First-principles data

[G₀W₀@HSE06] BaAg2SnS4 [I222], r2SCAN-optimized structure: calculated least direct gap = 2.67 eV
[G₀W₀@PBE] PbVO3Cl [Pnma], r2SCAN+rVV10 optimized structure: calculated least direct gap = 3.71 eV [experiment: band gap 2.25 eV (powder, diffuse reflectance)]
[HSE06] MnOF2 [P-1]: calculated least direct gap = 3.72 eV
[HSE06] (Bi0.1As0.9)2Te3 [R-3m], random alloy: calculated least direct gap = 0.80 eV
[evGW0] laurite (RuS2), r2SCAN-optimized structure: calculated least direct gap = 1.42 eV [experiment: smallest direct gap 1.85 eV]
[G₀W₀@PBE] Ag7AsS6 [P213], r2SCAN-optimized structure: calculated least direct gap = 1.45 eV
[G₀W₀@PBE] Ag2MoI4O14 [C2/c], r2SCAN-optimized structure: calculated least direct gap = 4.00 eV
[GW (G₀W₀@r²SCAN)] Sr3InRhO6 [R-3c]: calculated least direct gap = 3.62 eV, calculated band gap with spin-orbit coupling = 3.48 eV, calculated least direct gap with spin-orbit coupling = 3.55 eV
[G₀W₀@r²SCAN] chalcopyrite CuGaSe2, r2SCAN-optimized structure: calculated least direct gap = 1.34 eV [experiment: band gap 1.66 eV (bulk sample grown by CVD)]
[r²SCAN+rVV10] C12H6KN4O2S [P21/m]: calculated least direct gap = 0.57 eV
[evGW0] tetragonal perovskite BaTiO3, r2SCAN-optimized structure: calculated least direct gap = 4.22 eV [experiment: smallest direct gap 3.05 eV (tetragonal, single crystal, 298 K, from k^2 extrapolation, optical absorption edge)]
[GW (G₀W₀@HSE06)] LiYbAlF6 [P-31c]: calculated least direct gap = 6.44 eV
[GW (G₀W₀@r²SCAN)] CuIn3P2Te2 [P-4m2]: calculated least direct gap = 0.76 eV, calculated band gap with spin-orbit coupling = 0.64 eV, calculated least direct gap with spin-orbit coupling = 0.64 eV
[HSE06] Sr2CeInS5 [Cmc21]: calculated least direct gap = 2.55 eV
[GW (G₀W₀@r²SCAN)] BaAg2SiSe4 [I-42m]: calculated least direct gap = 2.29 eV, calculated band gap with spin-orbit coupling = 1.51 eV, calculated least direct gap with spin-orbit coupling = 2.29 eV [experiment: band gap 1.83 eV (tetragonal)]
[HSE06] RbNaBiF6 [P-31c]: calculated least direct gap = 1.58 eV, calculated band gap with spin-orbit coupling = 1.53 eV